First-principles data

Crystal & Symmetry & Case & Theory & Remark & Result & observed \\
\hline
orthorhombic WZrN2 & Pmma & - & optB88-vdW & - & D(E) averaged from about 0.2 eV below to about 0.2 eV above E_F 0.291 states/eV per atom & - \\
tetragonal ordered TiPtSi0.5Ge0.5 & P-4m2 & - & optB88-vdW & - & calculated band gap E_g 0.97 eV & - \\
trigonal YInGa2O6 & P-3m1 & - & PBEsol & - & average electron effective mass 0.29 m_0 & - \\
NbWMo2S5Se3 & - & sheet, ε_biax = +2% in plane & rSCAN & - & D(E) averaged from about 0.2 eV below to about 0.2 eV above E_F 0.262 states/eV per atom & - \\
monoclinic ordered Hf0.5Ti0.5MoSi2 & Pm & - & LAK & - & D(E) averaged from about 0.2 eV below to about 0.2 eV above E_F 0.590 states/eV per atom & - \\
NaLiTa2O6 & Pmm2 & - & SevenNet-0+D3(BJ) (machine-learned potential) & - & bulk modulus 167 GPa & - \\
CaCu5-type ThIr5 & - & - & r2SCAN & - & unit-cell edge length a 5.297 Å; c lattice constant 4.349 Å; crystallographic density D_x 18.75 g/cm^3; average distance from each atom to its closest neighbor 2.720 Å & a = 5.335, c = 4.286 Å (diffraction) \\
artroeite (H2PbAlO2F3) & - & under biaxial strain of -1.2% in the (001) plane & PBE & - & unit-cell edge length a 4.987 Å; b 6.396 Å; c lattice constant 6.985 Å; crystallographic density D_x 5.280 g/cm^3; average distance from each atom to its closest neighbor 1.481 Å; shortest O–neighbor distance in the first coordination shell 0.983 Å & H2PbAlO2F3 (P-1): a = 6.27, b = 6.821, c = 5.057 Å (X-ray diffraction, on the paper's own axes); unstrained H2PbAlO2F3 (artroeite, P-1): density 5.47 g/cm³ (single crystal, X-ray cell) \\
paraelectric LiNbO3 & R-3c & - & PBEsol & - & Voigt–Reuss–Hill shear modulus 95.02 GPa; Hill-averaged Young's modulus 236.0 GPa; elastic stiffness constant C11 281.2 GPa; elastic stiffness constant C12 71.07 GPa; elastic stiffness constant C13 99.88 GPa & LiNbO3 (R3c): shear modulus 68 GPa, Young's modulus 170 GPa \\
cubic hafnium nitride & Fm-3m & at the lattice parameters of TiN & PBE & - & elastic stiffness constant C44 150.9 GPa; ν (Hill average) 0.301; isotropic aggregate V_P 7.336 km s⁻¹; transverse wave speed c_T in a polycrystalline solid 3.915 km s⁻¹; Debye temperature Θ_D from the average sound velocity 612.5 K & unstrained HfN (B1, Fm-3m): Debye temperature 421 K (calorimetric, computed per mole of metal atoms only, low-temperature specific heat); unstrained HfN (cubic, Fm-3m): Poisson's ratio 0.25 \\
orthorhombic manganese telluride & Cmc2_1 & +1.5% strain along [010], no Poisson relaxation & PBEsol & doubtful & average electron effective mass 1.03 m_0 & - \\
hexagonal Zr3Mn3Sn2 & P-6m2 & - & AM05 & - & E_form 0.00 eV atom⁻¹ & - \\
orthorhombic ZrTi2N3 & Immm & -1% [010] uniaxial strain & optB88-vdW & - & calculated band gap E_g 0.00 eV & - \\
InGaAlN3 & Imm2 & +3.6% biaxial strain in the (001) plane & r2SCAN & - & calculated band gap E_g 1.56 eV & - \\
monoclinic Hf2Ti2NbN5 & Cm & - & LAK & - & D(E) averaged from about 0.2 eV below to about 0.2 eV above E_F 0.290 states/eV per atom & - \\
cubic CoNi & Fd-3m & - & MACE-MPA-0 (machine-learned potential) & - & energy relative to the R-3m ordering -1.206 meV/atom & - \\